r²SCAN+SOC gives Cs2KRuH6 (Fm-3m) a net spin moment of 0.10 Bohr magnetons per atom.

DFT-r2SCAN predicts that orthorhombic Y2MnCo2 (Immm) has a net spin moment of 0.95 Bohr magnetons per atom.

r²SCAN-L predicts that cubic perovskite FeBaO$_{3}$ has a net spin moment of 0.72 Bohr magnetons per atom. In experiments on it, the saturation moment per atom is 0.7 μB (cubic perovskite, powder, in a saturating field, magnetisation).

DFT-r2SCAN gives Ti6WO12 (R-3) (remark: doubtful: two programs disagree under PBEsol) a net spin moment of 0.32 Bohr magnetons per atom.

DFT-HSE06 predicts that SnMn$_{2}$YSi (No. 63) has a net spin moment of 1.59 Bohr magnetons per atom.

DFT-r2SCAN predicts that β-MnNi (-1.6% uniaxial strain along [110]) has a net spin moment of 2.39 Bohr magnetons per atom.

DFT-PBEsol predicts that Pt$_{9}$NiMn$_{2}$ (No. 164) (+0.8% biaxial strain in the (0001) plane) has a net spin moment of 0.78 Bohr magnetons per atom.

WC predicts that Cr2FeCoAl8 (I4/mmm) (remark: not the ground state) has a net spin moment of 0.37 Bohr magnetons per atom.

DFT-PBEsol gives Au$_{7}$V (No. 225) a net spin moment of 0.42 Bohr magnetons per atom.

optPBE-vdW predicts that OsAlO4 (P21/c) has a net spin moment of 0.11 Bohr magnetons per atom.

HISS predicts that RhAu (No. 187) (on the lattice of IrRh) has a net spin moment of 0.63 Bohr magnetons per atom.

DFT-HSE06 predicts that LaCoZnGa2 (I-4m2) has a net spin moment of 0.36 Bohr magnetons per atom.